Simulation summary

When MoO3 (Pnma) is measured, the volume is 12.69 Å³/atom (diffraction). rVV10 gives alpha-MoO3 (space group Pnma) a volume of 12.9 Å3/atom.

revPBE+D3 predicts that Re₂Al (space group I4/mmm, #139) has a volume of 13.9 Å3/atom.

Measurements on Mo2S3 (P21/m) find a volume of 16.48 Å³/atom (diffraction). optB88-vdW predicts that Mo₂S₃ (molybdenum(III) sulfide) (space group P2₁/m, #11) has a volume of 16.8 Å3/atom.

In experiments on Na3PS4 (P-421c), the volume is 21.44 Å³/atom (300 K, diffraction). MS2 gives t-sodium tetrathiophosphate a volume of 21.1 Å3/atom.

revTPSS gives Ti₃GeC₂ MAX phase a volume of 12.1 Å3/atom.

As measured, GeS2 (Fdd2) has a volume of 24.82 Å³/atom (diffraction). DFT-HSE06 predicts that low-temperature germanium disulphide (space group Fdd2, #43) (remark: it relaxed far from the starting structure) has a volume of 28.9 Å3/atom.

Experiment gives Ca(OH)2 (P-3m1) a volume of 10.84 Å³/atom (83 K, diffraction). DFT-r2SCAN gives Ca(OH)₂ (calcium dihydroxide) (space group P-3m1, #164) a volume of 10.7 Å3/atom.

Measurements on Eu3In2P4 (Pnnm) find a volume of 25.59 Å³/atom (90 K, diffraction). HSE06+D3 predicts that Eu₃In₂P₄ (space group Pnnm, #58) has a volume of 24.4 Å3/atom.

When Y2C (R-3m) is measured, the volume is 22.71 Å³/atom (diffraction). r²SCAN+D4 predicts that anti-CdCl2-type yttrium hypocarbide has a volume of 23.0 Å3/atom.

Experiment gives ZrV2 (Fd-3m) a volume of 17.09 Å³/atom (diffraction). DFT-HSE06 predicts that C15 ZrV₂ has a volume of 17.7 Å3/atom.

In experiments on CrPt3 (Pm-3m), the volume is 14.52 Å³/atom (diffraction). revPBE gives L12 CrPt₃ (space group Pm-3m, #221) a volume of 15.2 Å3/atom.

In experiments on ScNi (Pm-3m), the volume is 15.94 Å³/atom (diffraction). r²SCAN0 gives ScNi (space group Pm-3m) a volume of 15.5 Å3/atom.

When YSi2 (P6/mmm) is measured, the volume is 17.71 Å³/atom (diffraction). MACE-MPA-0 (a learned potential that was trained on PBE), at its own relaxed structure and not DFT's predicts that YSi₂ (yttrium disilicide) (space group P6/mmm, #191) has a volume of 19.3 Å3/atom.

As measured, ThSi2 (P6/mmm) has a volume of 19.35 Å³/atom (diffraction). optB88-vdW gives β-thorium disilicide a volume of 20.7 Å3/atom.

Experimentally, TaCo2 (Fd-3m) has a volume of 12.59 Å³/atom (diffraction). revPBE+D3 gives C15 TaCo₂ (space group Fd-3m, #227) a volume of 12.2 Å3/atom.

When TiTe2 (P-3m1) is measured, the volume is 26.76 Å³/atom (diffraction). DFT-PBE gives 1T-titanium(IV) telluride (space group P-3m1, #164) a volume of 28.5 Å3/atom.

r²SCAN+D4 predicts that Pt₂B (space group P6₃/mmc, #194) has a volume of 12.7 Å3/atom.

vdW-DF3-opt2 predicts that CaTaO2N (space group Pmc21) has a volume of 12.2 Å3/atom.

As measured, CuRh2S4 (Fd-3m) has a volume of 16.76 Å³/atom (diffraction). HSEsol gives thiospinel CuRh₂S₄ a volume of 16.3 Å3/atom.

In experiments on La3Se4 (I-43d), the volume is 26.56 Å³/atom (diffraction). RPBE gives Th3P4-type La₃Se₄ a volume of 27.7 Å3/atom.

In experiments on Na2B8O13 (P21/c), the volume is 10.47 Å³/atom (diffraction). B3LYP gives Na₂B₈O₁₃ (sodium octaborate) (space group P2₁/c, #14) a volume of 11.2 Å3/atom.

Experimentally, TiPtSn (F-43m) has a volume of 19.48 Å³/atom (diffraction). revPBE+D3 predicts that half-Heusler TiPtSn (space group F-43m, #216) has a volume of 19.2 Å3/atom.

RPBE predicts that hexagonal erbium disilicide has a volume of 19.2 Å3/atom.

Experiment gives CsSmCdSe3 (Cmcm) a volume of 31.66 Å³/atom (153 K, diffraction). r²SCAN0 gives CsSmCdSe₃ (space group Cmcm, #63) a volume of 32.8 Å3/atom.

In experiments on WOCl4 (I4), the volume is 23.94 Å³/atom (diffraction). rVV10 predicts that WOCl₄ (tungsten tetrachloride oxide) (space group I4, #79) has a volume of 23.1 Å3/atom.

Experiment gives CrSi2 (P6222) a volume of 12.02 Å³/atom (diffraction). RPBE gives C40 chromium disilicide a volume of 12.1 Å3/atom.

Experiment gives CaZrO3 (Pnma) a volume of 12.87 Å³/atom (diffraction). vdW-DF-cx gives lakargiite (calcium zirconium trioxide) a volume of 12.8 Å3/atom.

In the lab, CdCr2Se4 (Fd-3m) shows a volume of 22.12 Å³/atom (diffraction). vdW-DF2 predicts that spinel CdCr2Se4 (space group Fd-3m) has a volume of 24.9 Å3/atom.

As measured, USi2 (I41/amd) has a volume of 18.14 Å³/atom (diffraction). PET-OMATPES (a learned potential that was trained on r²SCAN), at its own relaxed structure and not DFT's gives USi2 (space group I41/amd) a volume of 18.3 Å3/atom.

In experiments on CsLaP4O12 (P21), the volume is 16.23 Å³/atom (293 K, diffraction). vdW-DF2 gives CsLaP₄O₁₂ (space group P2₁, #4) a volume of 17.2 Å3/atom.

As measured, CeN (Fm-3m) has a volume of 15.73 Å³/atom (diffraction). PBE+D3 predicts that rocksalt cerium(III) nitride has a volume of 15.7 Å3/atom.

When ZrCo2 (Fd-3m) is measured, the volume is 13.89 Å³/atom (diffraction). DFT-PBE gives cubic Laves phase ZrCo₂ a volume of 13.7 Å3/atom.